{"formula": "TlLaCd3Se5 (thallium lanthanum cadmium selenide)", "sg": "R3m", "xc": "r²SCAN+rVV10", "net spin moment [Bohr magnetons per atom]": 0.00}
{"formula": "Heusler SnMnNi2", "xc": "DFT-r2SCAN", "net spin moment [Bohr magnetons per atom]": 1.11, "measured": "saturation moment per atom 1.002 μB (low-temperature magnetization)"}